Task: estimate the r2SCAN+rVV10 result for monoclinic LuAl3O6 in No. 14.
Answer: heat of formation -3.50 eV atom⁻¹

Task: estimate the r²SCAN result for NiAs-type CrSe in P63/mmc.
Answer: atomic volume 19.2 A^3/atom
In the lab, it shows a volume of 17.97 Å³/atom (diffraction).